Sc2SSe2 (Immm, no. 71) by TASK → electron band mass 0.51 m_e
Al3In4P4As3 (R3m, no. 160) by PET-MAD-S 1.6 (machine-learned potential) → mean κ_lat (T = 300 K) 20.98 W/mK, κL perpendicular to c at room temperature 24.67 W/mK, lattice thermal conductivity in the c direction at room temperature 13.59 W/mK, average lattice thermal conductivity of the isotopically pure crystal at room temperature 21.02 W/mK
Zn2CuAg (P6_3/mmc, no. 194) by HSE06 → mean density of states in a window of roughly ±0.2 eV centred on EF 0.296 states/eV per atom
Hg4MgSe5 (I-4, no. 82) by HISS+SOC → electron band mass 0.07 m_e
NbLiTe2 (P6_3/mmc, no. 194) by HSE06 → ΔHf -0.81 eV/atom
Al2GaW (I4/mmm, no. 139) by PBEsol → mean density of states in a window of roughly ±0.2 eV centred on EF 0.660 states/eV per atom, Fermi velocity averaged over the Fermi surface 3.741 10⁵ m/s
Zn3Ag2Ni (P4/mmm, no. 123) by r2SCAN → atomic volume 14.2 Å³ per atom
LuPb (Cmcm) by PBEsol → frequency of the lowest Γ-point optical mode (negative values denote imaginary frequencies) 31.73 cm-1
Mo3Ta4 (R-3m, no. 166) by PBEsol (remark: without LO-TO splitting) → highest Γ-point phonon frequency 231 cm-1
AlIn3N2PAs (P1) by AM05 (remark: doubtful: it includes the strain energy of another functional's geometry) → mixing energy relative to In4N2PAs and Al4N2PAs in the I-4 structure -3.846 meV atom⁻¹
PtCo3N (Pm-3m, no. 221), (001) plane strained biaxially by -1% by vdW-DF-cx → magnetic moment per atom 0.99 μB/atom
SiP (silicon phosphide) (P-3m1, no. 164) by LDA → atomic volume 19.7 Å³ per atom [experimental value: SiP (Cmc21): volume 20.64 Å³/atom (293 K, diffraction)]
In2P2S2Te5Se (P1, no. 1) by PBEsol → electron band mass 1.10 m_e
Mo2Al (Cmcm) by HSE06 → atomic volume 15.2 Å³ per atom
K6B2AsP3 (P1, no. 1) by LDA → calculated direct band gap 1.720 eV
TiNb2Fe2Pd (I4mm) by HSE06 → atomic volume 14.3 Å³ per atom
CsLiSe (P4/nmm) by LDA → atomic volume 26.7 Å³ per atom
Nb3Si5As (C2, no. 5) by r2SCAN → ΔHf -0.49 eV/atom
Cd3HgSTe3 (P3m1), -1.5% uniaxial strain along [11-20] by Stillinger-Weber (force field) (remark: without LO-TO splitting) → highest Γ-point phonon frequency 339 cm-1
fluorite ceria, (001) plane strained biaxially by -1.6% by PBEsol → strain energy per atom 8.902 meV atom⁻¹, mean biaxial stress (tension positive) -6.675 GPa
WSn2 (I4/mcm) by PET-OMAD-S (machine-learned potential) → ΔHf 0.16 eV/atom
Mg2Zr3 (R-3m, no. 166), at the lattice parameters of Ti3Mg2 by vdW-DF-C09 → mean density of states in a window of roughly ±0.2 eV centred on EF 1.104 states/eV per atom
Zr4CN3 (Pm, no. 6) by PBEsol → ρ(300 K) 47.9 micro-ohm cm
SnSi5 (Cmc2_1, no. 36) by PET-OMAD-S (machine-learned potential) → atomic volume 23.5 Å³ per atom